Simulation summary

hexagonal ordered Ge0.5Si0.5C [P-6m2], +1% uniaxial deformation along [1-100] by GFN1-xTB (tight binding) (remark: doubtful: it relaxed to a cell whose proportions differ from the given one's by over 8%) → atomic volume 18.3 Å³/atom
hexagonal W4TaN5 [P-6m2] by MACE-MPA-0 (machine-learned potential) → atomic volume 10.1 Å³/atom
tetragonal SrNiSn3 [I4mm] by HSE06 → atomic volume 24.4 Å³/atom [experiment: volume 24.44 Å³/atom (diffraction)]
rhombohedral ordered Sn0.125Si0.875 [R3m], -2% (0001) biaxial strain by MS0 → atomic volume 21.1 Å³/atom
B2AsP [Pmc21] by PBEsol+D3(BJ) → atomic volume 12.3 Å³/atom
rhombohedral Mo2Si3C5 [R3m] by r²SCAN → atomic volume 11.3 Å³/atom
tetragonal Ca4PbO5 [I4/m] by SevenNet-l3i5 (machine-learned potential) → atomic volume 15.0 Å³/atom
tetragonal IrCuAl2 [P4/mmm] by PET-OMAD-S (machine-learned potential) → atomic volume 13.1 Å³/atom
triclinic ordered PdAl0.5Ga0.5Te4 [P-1] by PBEsol → atomic volume 24.9 Å³/atom
tetragonal ZrCoSi [P4/nmm] by LDA → atomic volume 14.4 Å³/atom
triclinic Mg2PbSiPAs3 [P1] by LAK → atomic volume 26.3 Å³/atom
Mg3CdO4 [Pmmm], +1.5% uniaxial strain along [100] by r²SCAN → atomic volume 10.5 Å³/atom